DFT results

| Formula | Symmetry | Case | Theory | Result | measured |
|---|---|---|---|---|---|
| orthorhombic In1 Zn2 | No. 63 | - | DFT-PBEsol | lowest zone-centre optic mode frequency (negative when imaginary) 28.60 cm-1 | - |
| trigonal Cd6 S2 Se1 Te3 | No. 156 | - | DFT (r2SCAN) | mh* (harmonic average over directions) 0.263 mₑ | - |
| MgZn3O4 | I4/mmm | - | HSE06+BSE | R(589 nm) 12.60 %; n at 589 nm 2.101 | - |
| tetragonal Au3 Ca1 Ti2 | No. 123 | - | SevenNet-0 (machine-learned potential) | ΔHf -0.5 eV atom⁻¹ | - |
| cubic Co1 Fe1 Ga1 V1 | No. 216 | - | DFT-PBEsol | net magnetic moment μ 0.2 μB/atom | - |
| LuAlSn | P-6m2 | - | hybrid DFT (HSE06) | lowest zone-centre optic mode frequency (negative when imaginary) 84.74 cm-1 | - |
| hexagonal Al5 C3 N1 | No. 186 | -1.5% biaxial strain in the (10-10) plane | DFT (r2SCAN) | V/N 11 Å³ per atom | unstrained Al5 C3 N1 (P63mc): volume 11.22 Å³/atom (diffraction) |
| tetragonal Hf1 O8 Pb1 Si2 | No. 119 | - | SG4 | electron effective mass 0.35 mₑ | - |
| orthorhombic In1 O3 P1 | No. 36 | - | DFT-PBEsol | mean electronic dielectric constant ε∞ 4.232; long-wavelength index of refraction (isotropic average) 2.057 | - |
| monoclinic Hg3 Mg2 Pb1 Se3 Te3 | No. 8 | - | DFT-PBEsol | B0 34 GPa | - |
| tetragonal Ag5 Sb1 Y1 | No. 123 | - | DFT-PBEsol | ΔHf 0.0 eV atom⁻¹ | - |
| trigonal C3 N3 Ta2 V4 | No. 156 | - | DFT-PBEsol | B0 328 GPa | - |